Crystal	Space group	Theory	Result	observed
NaScTe2	R-3m	HSE06 hybrid DFT	calculated smallest direct gap 2.15 eV; calculated E<sub>gap</sub> with SO coupling 1.08 eV	band gap = 1.2 eV (powder, optical absorption)
Cs<sub>3</sub>YBi<sub>2</sub>Se<sub>6</sub>	C2/m	HSE06 hybrid DFT	calculated smallest direct gap 2.41 eV	-
VSiF<sub>7</sub>	P-3	r2SCAN+U+rVV10	calculated smallest direct gap 1.59 eV	-
ordered Sb<sub>2</sub>Te<sub>1.5</sub>Se<sub>1.5</sub>	Cm	HSE06 hybrid DFT	calculated smallest direct gap 0.31 eV; calculated E<sub>gap</sub> with SO coupling 0.00 eV	Sb2Te1.5Se1.5 (alloy): optical gap = 0.09 eV (optical properties)
SrHgNb<sub>2</sub>O<sub>7</sub>	Imma	HSE06 hybrid DFT	calculated smallest direct gap 4.27 eV; density ρ 6.65 g/cm^3; decomposition energy (negative if stable) 4 meV atom⁻¹	-
SiP2O7	Pa-3	HSE06 hybrid DFT	calculated smallest direct gap 7.94 eV	-
SnGe<sub>2</sub>O<sub>5</sub>	P-3	r2SCAN+rVV10	calculated smallest direct gap 1.97 eV	-
(NH<sub>4</sub>)<sub>2</sub>K<sub>3</sub>Al<sub>4</sub>TaF<sub>22</sub>	P1	HSE06 hybrid DFT	calculated smallest direct gap 6.70 eV; density ρ 2.95 g/cm^3	-
MnZrO<sub>3</sub>	Pnma	r2SCAN+U	calculated smallest direct gap 3.70 eV	-
Ni<sub>2</sub>SiO<sub>5</sub>	C2/m	HSE06 hybrid DFT	calculated smallest direct gap 1.32 eV; density ρ 4.27 g/cm^3	-
RbEuS<sub>2</sub>	R-3m	HSE06 hybrid DFT	calculated smallest direct gap 1.44 eV	-
PbOs<sub>2</sub>O<sub>6</sub>	P-31m	HSE06 hybrid DFT	calculated smallest direct gap 2.22 eV; density ρ 8.97 g/cm^3; decomposition energy (negative if stable) -22 meV atom⁻¹	-
Sc2O2(SeO3)	P21/c	HSE06 hybrid DFT	calculated smallest direct gap 5.90 eV	-
Mg<sub>3</sub>Fe<sub>2</sub>Ga<sub>4</sub>Te<sub>12</sub>	I-42m	HSE06 hybrid DFT	calculated smallest direct gap 1.16 eV; calculated E<sub>gap</sub> with SO coupling 1.13 eV	-
Ni<sub>6</sub>MnFe<sub>2</sub>Si<sub>3</sub>O<sub>16</sub>	R3m	HSE06 hybrid DFT	calculated smallest direct gap 3.05 eV; density ρ 5.24 g/cm^3; decomposition energy (negative if stable) 33 meV atom⁻¹	-
BiCuNi2O6	Pnnm	r2SCAN+U+rVV10	calculated smallest direct gap 0.24 eV	-